Computed values

Q: What does CHGNet 0.3.0 (machine-learned potential) give for ordered Sn0.25Si0.75 in P3m1?
A: The volume per atom is 24 A^3/atom.

Task: estimate the PET-MAD-S 1.6 (machine-learned potential) result for Cu5Ag3 in I4/mmm.
Answer: volume per atom 14 A^3/atom

Task: estimate the SevenNet-0 (machine-learned potential) result for low quartz (O2Si).
Answer: volume per atom 13 A^3/atom
In the lab, it shows a volume of 12.55 Å³/atom (diffraction).

Task: estimate the SevenNet-l3i5+D3(BJ) (machine-learned potential) result for ordered BiSbSe0.5Te2.5 in P1.
Answer: volume per atom 32 A^3/atom

Task: estimate the PET-MAD-S 1.6 (machine-learned potential) result for SnSiGe2 in Imm2.
Answer: volume per atom 25 A^3/atom

Task: estimate the DFT (PBE) result for NiSi2 in Fm-3m.
Answer: volume per atom 13 A^3/atom
When NiSi2 (Fm-3m) is measured, the volume is 13.17 Å³/atom (diffraction).

Task: estimate the rigid-ion Morse (force field) result for ordered Ge0.25Si0.75O2 in Immm.
Answer: volume per atom 9 A^3/atom

Task: estimate the MACE-MPA-0 (machine-learned potential) result for Cd4Li8PdSn3 in Pm-3m.
Answer: volume per atom 18 A^3/atom

Q: What does PET-OMat-S (machine-learned potential) give for Cs-I?
A: The volume per atom is 108 A^3/atom.
Experiment gives Cs (Im-3m) a volume of 111.66 Å³/atom (78 K, diffraction).

Task: estimate the DFT-LDA result for O3SeZn in Pnma.
Answer: volume per atom 11 A^3/atom
Experimentally, O3SeZn (Pbca) has a volume of 13.40 Å³/atom (diffraction).

Task: estimate the DFT (PBEsol) result for Ca2In in Pnma.
Answer: volume per atom 31 A^3/atom
Measurements on Ca2In (Pnma) find a volume of 32.53 Å³/atom (diffraction).

Task: estimate the DFT (PBEsol) result for C2SiZr in P63mc.
Answer: volume per atom 13 A^3/atom

Q: What does PBE+D3(BJ) give for HfSSe in P21/m?
A: The volume per atom is 23 A^3/atom.

Q: What does DFT (PBEsol) give for Ge5PbSi3Sn in Cm?
A: The volume per atom is 24 A^3/atom.

Q: What does MACE-MPA-0 (machine-learned potential) give for AgAuO12Ti4Y2 in Pm?
A: The volume per atom is 12 A^3/atom.

Q: What does DFT (PBEsol) give for Ba2O12PbSrTi4 in Cm?
A: The volume per atom is 12 A^3/atom.

Q: What does DFT (PBEsol) give for InSb-I?
A: The volume per atom is 35 A^3/atom.
Experiment gives InSb (F-43m) a volume of 34.12 Å³/atom (diffraction).

Q: What does DFT (PBE) give for NdY in R-3m (remark: not the ground state)?
A: The volume per atom is 34 A^3/atom.

Q: What does revPBE+D3(BJ) give for Mg2SiGeO6 in R3 (remark: doubtful: the cell isn't fully relaxed)?
A: The volume per atom is 9 A^3/atom.

Task: estimate the MACE-MPA-0+D3(BJ) (machine-learned potential) result for BiSSbTe2 in R3m.
Answer: volume per atom 30 A^3/atom

Q: What does DFT (PBEsol) give for SiGeO4 in F-43m?
A: The volume per atom is 19 A^3/atom.

Q: What does PBE+D3(BJ) give for S3Ti in P21/m?
A: The volume per atom is 18 A^3/atom.
When S3Ti (P21/m) is measured, the volume is 18.12 Å³/atom (293 K, diffraction).

Q: What does PET-OMat-S (machine-learned potential) give for Co2MoSi2Ti in Pmc21?
A: The volume per atom is 13 A^3/atom.

Task: estimate the PET-OMat-S (machine-learned potential) result for Ge2NiPd in Pmc21.
Answer: volume per atom 15 A^3/atom